DFT results

formula & space group & case & method & result & experimental value \\
\hline
CaAl2S4 & R-3m & +3% shear strain between [1-100] and [0001] & r2SCAN+D3(BJ) & calculated band gap 2.27 eV & unstrained CaAl2S4 (Fddd): band gap = 4.83 eV (single crystal, 13 K, optical absorption) \\
VNb2C2 & R-3m & - & GGA-PBEsol & phonon-limited resistivity at 300 K 17.3 μΩ cm & - \\
Na2SbO3F & I4mm & - & HISS & calculated band gap 4.40 eV & - \\
MnRh & Pm-3m & under biaxial strain of +0.8% in the (110) plane & HSE & lowest optical phonon at the zone centre (negative if imaginary) 207.9 cm⁻¹ & - \\
Mg2Hg4Se5S & Cm & - & HSE & lowest optical phonon at the zone centre (negative if imaginary) 26.52 cm⁻¹ & - \\
silicon carbide & I2_12_12_1 & under biaxial strain of +0.5% in the (001) plane & GGA-PBEsol & energy relative to the unstrained cell 0.485 meV/atom; mean in-plane stress, positive in tension 1.486 GPa & - \\
Zr2Cu2Si2AsP & P4mm & - & HSE & lowest optical phonon at the zone centre (negative if imaginary) 104.2 cm⁻¹ & - \\
Gd2In2Se5S & Cm & - & rVV10 & bulk modulus 37 GPa & - \\
In3Al2NAs4 & Imm2 & - & GFN1-xTB (tight binding) & lowest optical phonon at the zone centre (negative if imaginary) -45.60 cm⁻¹ & - \\
Ge2Si & P3m1 & (0001) biaxial strain, ε_∥ = -2.25%, ε_⊥ = 0 & GGA-PBEsol & energy relative to the unstrained cell 14.48 meV/atom; mean in-plane stress, positive in tension -4.972 GPa & - \\
GeSi2 & I-4m2 & uniaxially strained by +1.2% along [001] & GGA-PBEsol & volume 20.9 Å³/atom & - \\
Pd2Ni4ZnCd5 & I4/mmm & pressurized to 3 GPa & GGA-PBEsol & density of states within about 0.4 eV of the Fermi level 0.404 states/eV per atom & - \\
Ti4N5 & I4/m & - & r²SCAN & volume 10.2 Å³/atom & - \\
AuCuInGaSe4 & I-4 & - & optPBE-vdW & energy of formation -0.37 eV/atom & - \\
Ga4As3Bi & P-43m & - & r²SCAN & volume 24.9 Å³/atom & - \\
In3GaPSb3 & R3m & pressurized to 2 GPa & r2SCAN+D4 & density of states within about 0.2 eV of the Fermi level 0.028 states/eV per atom & - \\